{"formula": "WAlO4", "sg": "#88", "xc": "DFT (r2SCAN)", "cell volume per atom [Å^3/atom]": 10, "experiment": "WAlO4 (C2/m): volume 9.78 Å³/atom (diffraction)"}
{"formula": "Hf2AlN MAX phase", "sg": "P63/mmc", "xc": "hybrid DFT (HSE06)", "density of electronic states g(E) within roughly 0.4 eV on either side of the Fermi level [states/eV per atom]": 0.282}
{"formula": "LaYNiCu", "sg": "Amm2", "xc": "DFT (r2SCAN)", "remark": "doubtful", "avg. Fermi velocity vF [10⁵ m/s]": 3.203}
{"formula": "SiGe2Sb3Te9", "sg": "#8", "xc": "MACE-MPA-0 (machine-learned potential)", "remark": "doubtful: it includes the strain energy of another functional's geometry", "ΔE_mix vs. R3m GeSbTe3 and R3m SiSbTe3 [meV atom⁻¹]": -1.291}
{"formula": "U2Co2Al", "sg": "P4/mbm", "case": "Fe substituting for Co, 1 in 12", "xc": "DFT (LDA)", "density of electronic states g(E) within roughly 0.4 eV on either side of the Fermi level [states/eV per atom]": 2.021}
{"formula": "ZnSiO3", "sg": "#72", "case": "substitutional Sb impurity at the Si site, 1 out of 12", "xc": "optB86b-vdW", "total magnetic moment per cell [μB]": 1, "largest atomic spin magnetic moment [μB]": 0.199}
{"formula": "Ti3Au3Zn3AlGa2", "sg": "#2", "xc": "r2SCAN+D3(BJ)-ATM", "density of electronic states g(E) within roughly 0.4 eV on either side of the Fermi level [states/eV per atom]": 0.541, "ΔE_mix vs. Pmmm TiAuZnGa and Pmmm TiAuZnAl [meV atom⁻¹]": 0.208}
{"formula": "AgCdInSe3(010) slab", "sg": "#8", "case": "thickness t = 8.5 Å", "xc": "DFT (PBEsol)", "valence band maximum below the vacuum level [eV]": 5.5}
{"formula": "SrSc2O4", "sg": "Fd-3m", "case": "neutral Sr vacancy, 56-atom cell", "xc": "DFT (LDA)", "total magnetic moment per cell [μB]": 2, "largest atomic spin magnetic moment [μB]": 0.280}
{"formula": "Na2AcBiSe4", "sg": "#10", "case": "neutral antisite Na on the Bi sublattice, supercell size: 32 atoms", "xc": "hybrid DFT (HSE06)", "remark": "doubtful", "total magnetic moment per cell [μB]": 0.000}
{"formula": "LaPt3Au", "sg": "Imm2", "xc": "PET-MAD-S 1.6 (machine-learned potential)", "cell volume per atom [Å^3/atom]": 20}
{"formula": "IrSn2Pb2", "sg": "#30", "xc": "PET-MAD-S 1.6 (machine-learned potential)", "transverse elastic wave velocity in the polycrystal [km/s]": 1.483, "Debye temperature (elastic) [K]": 167.7}
{"formula": "MoCo2(001) slab", "sg": "#63", "case": "thickness t = 6.1 Å", "xc": "WC", "net magnetization [Bohr magnetons per atom]": 0.3}
{"formula": "K3NaCu2P2", "sg": "#6", "case": "substitutional Ba impurity at the K site (site 2 of 3), 1 out of 12", "xc": "DFT (PBEsol)", "calculated largest gap near EF [eV]": 0.970, "calculated E_LUMO − E_HOMO [eV]": 0.000}
{"formula": "ScPtAg", "sg": "#11", "xc": "DFT (r2SCAN)", "calculated energy gap [eV]": 0.0}
{"formula": "RbKGe2H6", "sg": "#6", "xc": "DFT (PBEsol)", "ε∞ (isotropic average)": 3.984, "direction-averaged n(0)": 1.996}